DFT results

Within HSE06, rhombohedral CdSn3SSe3 in R3m is found to have an E_f of -0.43 eV per atom.
monoclinic Ga3CoY2 in Cm was studied in r2SCAN, where its E_f equals -0.58 eV per atom.
Within PBEsol, tetragonal AlIr in P4/mmm is found to have an E_f of -0.94 eV per atom. Experiment gives AlIr (Pm-3m) a formation enthalpy of -185.5 kJ/mol (powder, direct synthesis calorimetry).
Within HSE06, trigonal SnGeSi4 in P3m1 is found to have an E_f of 0.11 eV per atom.
Within HSE06, MoSnS2Te2 in C2 is found to have an E_f of -0.19 eV per atom.
ScBrI2 in P21/m was studied in r2SCAN, where its E_f equals -1.69 eV per atom.
Within PBEsol, monoclinic TiNbTaSi6 in P2 is found to have an E_f of -0.65 eV per atom.
monoclinic BiSAt in P21/m was studied in PBEsol, where its E_f equals -0.45 eV per atom.
orthorhombic IrCo3Ti4La2 in Amm2 was studied in PET-OMat-S (machine-learned potential), where its E_f equals -0.38 eV per atom.
tetragonal MgBaCs2I2Br4 in I4/mmm was studied in PBEsol, where its E_f equals -1.85 eV per atom.
Within rev-vdW-DF2, rhombohedral Bi3Sc2Sb3S12 in R3 (remark: doubtful: it includes the strain energy of another functional's geometry) is found to have an E_f of -0.78 eV per atom.
Within rVV10, Sb2S3 in P-1 is found to have an E_f of -0.34 eV per atom. Experiment gives Sb2S3 (Pnma) a formation enthalpy of -36 kcal/mol, or -0.312 eV/atom (298 K).
Within MS2, tetragonal SnGaIr2Sr2 in P4mm (remark: doubtful: it includes the strain energy of another functional's geometry) is found to have an E_f of -0.45 eV per atom.
Within MACE-MPA-0 (machine-learned potential), Sr2ZrTiO6 in Pm is found to have an E_f of -3.29 eV per atom.
monoclinic W5Ta3N8 in C2/m was studied in r2SCAN, where its E_f equals -0.58 eV per atom.
rhombohedral InZnAsSe in R3m was studied in PET-OMat-S (machine-learned potential), where its E_f equals -0.43 eV per atom.